Simulation summary

When BaGe2P2 (P42mc) is calculated with HSE06, the calculated min. direct gap is 1.35 eV.
When InAsTe3 (P21/m) is calculated with Boltzmann equation in r2SCAN+rVV10, the proportion of κL due to wave-like phonon tunnelling at 300 K (Boltzmann equation, r2SCAN) is 17.55 % and the mean relative phonon linewidth at 300 K (dispersion-corrected r2SCAN) is 5.0 %.
When strontium zinc oxide (Pnma) is calculated with a thermal average over PBEsol's bands (fitted to HSE06's), the conduction-band conductivity mass m*σ based on HSE06 band energies is 0.354 mₑ and the hole transport effective mass m*σ from HSE06 bands is 2.083 mₑ.
We ran r2SCAN on NbSiAs (P4/nmm) and found that its volume is 16 Å³/atom. In the lab, NbSiAs (P4/nmm) shows a volume of 16.04 Å³/atom (diffraction).
When Bi2Ba2CsO7 (I4mm) is calculated with Meep, on r2SCAN, the wire grid polarizer contrast ratio at 365 nm is 5.3 dB and the TM transmittance of the wire-grid polarizer at 365 nm is 79 %.
When Cu2Ba4O7 (P21/c) is calculated with r2SCAN+U, the rigidity modulus is 42 GPa and the Young's modulus is 110 GPa.
We ran r2SCAN on YCBr (C2/m) and found that its r2SCAN resistivity of a square wire of width 8 nm at 300 K, including any spin-orbit correction is 44.7 μΩ-cm, its Drude relaxation time at 300 K (r2SCAN, with any spin-orbit correction) is 5.5 fs, its electrical resistivity due to phonon scattering at 77 K in the Ziman approximation, using r2SCAN with any correction for spin-orbit interaction is 9.70 μΩ-cm, its ωp (r2SCAN + SOC correction, if any) is 3.65 eV, its relative increase in electron-phonon resistivity with temperature at 300 K in r²SCAN (spin-orbit correction included, if any) is 0.396 % per K and its ratio of the resistivity along the least conductive direction to that along the most conductive is 313.39.
When InY4N3 (P63/mmc) is calculated with r2SCAN, the r2SCAN resistivity of a square wire of width 8 nm at 300 K, including any spin-orbit correction is 33.8 μΩ-cm, the Drude relaxation time at 300 K (r2SCAN, with any spin-orbit correction) is 12.7 fs, the electrical resistivity due to phonon scattering at 77 K in the Ziman approximation, using r2SCAN with any correction for spin-orbit interaction is 5.34 μΩ-cm, the ωp (r2SCAN + SOC correction, if any) is 3.65 eV, the relative temperature coefficient of the electron-phonon resistivity, d(ln ρ)/dT, at 300 K is 0.370 % per K and the resistivity along the most resistive direction divided by that along the least resistive (r²SCAN, any spin-orbit correction included) is 22.38.
We ran r2SCAN on GaY3O6 (Cmc21) and found that its lattice thermal conductivity along the a axis at 600 K from the Boltzmann transport equation with r2SCAN is 3.01 W/mK, its lattice contribution to the thermal conductivity along b at 600 K (Boltzmann transport, r2SCAN meta-GGA) is 2.40 W/mK, its c-axis κ_lat at 600 K from first-principles Boltzmann transport (r²SCAN) is 3.71 W/mK, its phonon mean free path at 50% cumulative lattice thermal conductivity at 600 K (BTE, r2SCAN) is 20.7 nm, its average LTC at 600 K excluding isotope scattering, from r2SCAN Boltzmann transport calculations is 3.05 W/mK and its four-phonon scattering rate of heat-carrying phonons normalized to their total rate at 600 K (Boltzmann equation, r2SCAN functional) is 9.5 %.
When MoWV2 (Fm-3m) is calculated with r2SCAN, the spectral bandwidth of optical hyperbolicity is 0.00 eV, the C* (CIE L*C*h) is 1, the L* value is 80.7, the CIE a* is -1, the b* is 1 and the minimum ħω_p over polarizations is 7.75 eV.
When IrLiK3O4 (C2/c) is calculated with r2SCAN, the incompressibility is 44 GPa.
When ZrCrTe4 (P2/m) is calculated with PBEsol, the mean spin polarisation of the phonon-limited current is -41 %, the largest phonon-limited transport spin polarisation along any direction is 62 %, the magnitude of the mean phonon-limited current spin polarization is 41 % and the lowest principal resistivity ρ_min at 300 K (phonon scattering only) is 35.25 μΩ-cm.
When calcium titanate(02-21) surface (R-3c) is calculated with r2SCAN, the surface energy is 1.2 J/m^2.
We ran r2SCAN, with independent particles on HfY3N4 (Cmmm) and found that its 193 nm k value of the film is 1.13, its 193 nm refractive index (RI) of the film is 2.46 and its film thickness required to reach an optical density of 3 at 193 nm is 92 nm.
When GaHo3S6 (Cmc21) is calculated with r2SCAN+rVV10 (remark: 4f moments left out), the magnetization M is 0.0 Bohr magnetons per atom.
When γ-iron orthosilicate (Fd-3m) is calculated with r2SCAN+U with independent particles and r2SCAN+U's gap, at 589 nm, the refractive-index anisotropy Δn at 589 nm (when below the direct energy gap) is 0.043 and the index of refraction at λ = 589 nm (if hν is below the direct bandgap) is 2.03.
When MgTeO4 (P2/c) is calculated with strained cells' levels (r2SCAN, without spin-orbit coupling), the DP constant for holes is 1.1 eV.
We ran r2SCAN on zirconium trisulfide (P21/m) and found that its electronic dielectric permittivity εel (r2SCAN meta-GGA) is 6.98.
When wolframite-type manganese molybdate is calculated with HSE06 with spin-orbit coupling where it matters, at 300 K (remark: without spin-orbit coupling), the conduction-band DOS effective mass from HSE06 is 3.00 mₑ.
When Gd2Co2Zn (Immm) is calculated with r2SCAN, the rigidity modulus is 29 GPa and the Young's modulus is 76 GPa.
When Cu2AgPS4 (I-42m) is calculated with r2SCAN, the magnetization M is 0.0 Bohr magnetons per atom.
We ran the bands' velocities (r2SCAN, with PBEsol's spin-orbit correction) on GaPtCa (Pnma) and found that its ωp (r2SCAN + SOC correction, if any) is 3.64 eV.
When ThYN2 (R-3m) is calculated with the Boltzmann equation for a metal (r2SCAN, scaled by Ziman's formula, with PBEsol's spin-orbit correction), the electrical resistivity due to phonon scattering at 77 K in the Ziman approximation, using r2SCAN with any correction for spin-orbit interaction is 3.25 μΩ-cm.
We ran HSE06 on ullmannite-type IrSbSe (P213) and found that its calculated min. direct gap is 2.06 eV and its bandgap calculated with spin–orbit coupling (SOC) is 1.82 eV.